crystal & space group & experimental value & theory & ΔEf [eV per atom] \\
\hline
Sr2PbO4 & Pbam & formation enthalpy = -1565 kJ/mol, or -2.317 eV/atom (powder, 298.15 K, isoperibol solution calorimetry in 6M HCl) & r²SCAN+rVV10 & -2.3 \\